DFT results

PBE+U predicts that alpha-NaVO3 has a V/N of 15 A^3/atom. In experiments on NaVO3 (Cc), the volume is 13.74 Å³/atom (diffraction). PBE predicts that Pr3Ga3Ge2O10S3 in P-62c has a ΔH_f of -2.1 eV atom⁻¹. PBE gives Fe2BP3O12 in P63/m a unit cell dimension a of 8.157 angstrom and a c-axis lattice parameter of 7.536 angstrom. Experimentally, Fe2BP3O12 (P63/m) has a = 8.031, c = 7.409 Å (hexagonal). r2SCAN gives LaIr3 in R-3m a V/N of 19 A^3/atom.